Computed values

| compound | symmetry | case | theory | calculated VBM–CBM gap [eV] | experimental value |
|---|---|---|---|---|---|
| tetragonal PdBa2H4 | No. 139 | - | hybrid DFT (HSE06) | 2.08 | - |
| monoclinic ordered Sn0.5Ge0.5Se | No. 8 | - | optPBE-vdW | 1.02 | - |
| CaAu2F8 | C2/m | - | rVV10 | 1.85 | - |
| tetragonal Cu2V3 | No. 139 | at 6 GPa | HISS | 0.00 | - |
| hexagonal ScFrTe2 | No. 194 | - | hybrid DFT (HSE06) | 1.65 | - |
| hexagonal GaAuZr | No. 194 | - | hybrid DFT (HSE06) | 0.00 | - |
| Ba2CaNbSe6 | C2/m | - | HSE12s | 0.00 | - |
| hexagonal SnHgSr | No. 186 | under uniaxial strain of +1% in the [0001] direction | hybrid DFT (HSE06) | 0.00 | - |
| rhombohedral Pb2CGe | No. 160 | - | hybrid DFT (HSE06) | 0.00 | - |
| α-SnS | Pnma | - | hybrid DFT (HSE06) | 1.35 | band gap 1.07 eV |
| trigonal Zn2Hg4S3Se3 | No. 156 | - | revPBE0 | 1.13 | - |
| trigonal TiWNbC3 | No. 156 | same cell size and shape as NbWSiC3 | HISS+SOC | 0.00 | - |
| 2H-WSe2 | - | at 1 GPa | r2SCAN+D3(BJ) | 1.04 | WSe2 (2H, P63/mmc) at ambient pressure: band gap 1.3 eV (time-resolved ARPES) |
| monoclinic W2ZrS6 | No. 12 | - | DFT (LDA) | 0.00 | - |
| monoclinic Mo2YLaN6 | No. 6 | under uniaxial strain of +2.4% in the [001] direction | DFT (LDA) | 1.18 | - |
| tetragonal AlCuBe2Te4 | No. 121 | at 4.5 GPa | HISS | 2.54 | - |
| HSbS2 | C2/m | - | HSE06+D3(BJ) | 1.88 | - |
| trigonal W2InScO8 | No. 164 | at 8 GPa | CAM-B3LYP | 6.07 | - |
| orthorhombic RhIrRuW | No. 47 | same cell size and shape as WRuIrCo | hybrid DFT (HSE06) | 0.00 | - |
| t-ZrO2 | - | sheared by +1.5% between the [100] and [001] axes | WC | 4.00 | unstrained ZrO2 (tetragonal, P42/nmc): band gap 5.8 eV |
| orthorhombic AlY2Mg | No. 71 | - | HSEsol | 0.00 | - |
| rhombohedral MnNaCl3 | No. 148 | ε_biax = +1.5% in the (11-20) plane | optB86b-vdW | 2.15 | - |
| orthorhombic ZnBaTe2O7 | No. 40 | ε_biax = -1% in the (001) plane | hybrid DFT (HSE06) | 3.77 | - |
| Mo4VRu | P4/mmm | on the lattice of Nb4VRu | DFT (LDA) | 0.00 | - |
| Sc2InAlN4 | P2/m | - | DD-RSH-CAM | 2.85 | - |
| tetragonal Al3N2P | No. 119 | - | hybrid DFT (HSE06) | 0.91 | - |
| hexagonal ordered GaTe0.5Se0.5 | No. 187 | under uniaxial strain of -1.2% in the [11-20] direction | r2SCAN+D3(BJ) | 0.73 | GaTe0.5Se0.5 (alloy, monoclinic, C2/m): band gap 1.8 eV (nanostructure, photoluminescence) |
| zircon-type VScO4 | No. 141 | at 8 GPa | BLYP | 2.83 | VScO4 (I41/amd) at ambient pressure: optical gap 3.49 eV (77 K, lowest band of the luminescence excitation spectrum) |
| rhombohedral CuNiIrBa | No. 160 | +1.6% (0001) biaxial strain, out-of-plane dimension fixed | DFT (r2SCAN) | 0.00 | - |
| RhAsSe | P213 | - | GW (G0W0 from r2SCAN) | 1.66 | - |
| monoclinic Ag5Cu2 | No. 12 | - | hybrid DFT (HSE06) | 0.00 | - |
| hexagonal BeRbP | No. 187 | same cell size and shape as RbBeAs | mTASK | 2.76 | - |